formula & space group & case & theory & remark & result & experimental value \\
\hline
SrNa$_{2}$GeS$_{4}$ & I$\bar{4}$2m & - & PBEsol & - & average volume per atom 24 Å^3/atom & SrNa2GeS4 (R3c): volume = 23.15 Å³/atom (296 K, diffraction) \\
Zr6CoGa2 & P-62m & - & PBE & - & average volume per atom 20 Å^3/atom & - \\
WTaSe$_{4}$ & C2/m & (100)-plane biaxial strain: +1.5% & optB88-vdW & doubtful & density of states N(E) averaged over approximately E$_{F}$ ± 0.4 eV 0.458 states/eV per atom & - \\
HgRh$_{2}$Ag$_{4}$Si & R3m & - & LDA & - & density of states N(E) averaged over approximately E$_{F}$ ± 0.2 eV 0.507 states/eV per atom & - \\
SbO$_{2}$ & P4$_{2}$/mnm & - & LAK & - & average volume per atom 14 Å^3/atom & SbO2 (Pna21): volume = 12.81 Å³/atom (diffraction) \\
NiPbCl$_{4}$ & C2/m & (100)-plane biaxial strain: -1.5% & PBE & - & largest atomic spin magnetic moment 1.472 μB & - \\
IrCoAl2 & P4/mmm & +1% uniaxial strain along [110] & PBEsol & - & density of states N(E) averaged over approximately E$_{F}$ ± 0.2 eV 0.309 states/eV per atom; avg. Fermi velocity v$_{F}$ 4.008 10⁵ m/s; spin polarization P close to the Fermi level 14.64 %; largest atomic spin magnetic moment 0.263 μB; strain energy 1.216 meV/atom; axial stress under uniaxial loading (tensile positive) 3.310 GPa & - \\
ordered Hf$_{0.5}$Zr$_{0.5}$SnO$_{4}$ & P2 & - & PBEsol & - & average volume per atom 12 Å^3/atom & - \\
Si2GeSn & P3m1 & -1.5% uniaxial strain along [1-100] & PBE & - & density of states N(E) averaged over approximately E$_{F}$ ± 0.2 eV 0.118 states/eV per atom & - \\
Sn$_{3}$N$_{4}$ & I$\bar{4}$3d & - & RPBE & doubtful: it includes the strain energy of another functional's geometry & enthalpy of formation 0.5 eV/atom & - \\
Cs$_{3}$BrI$_{2}$ & C2/m & under 1.5 GPa & PBEsol & - & calculated bandgap energy 3.9 eV & - \\
ordered Hf$_{0.25}$Zr$_{0.75}$S$_{0.5}$Se$_{1.5}$ & Pm & [010] axis strained uniaxially by -1.5% & PBE+D3(BJ) & - & longest Hf bond length in the first coordination shell 2.674 Å; ⟨ε$_{⊥}$⟩ 0.242 % & - \\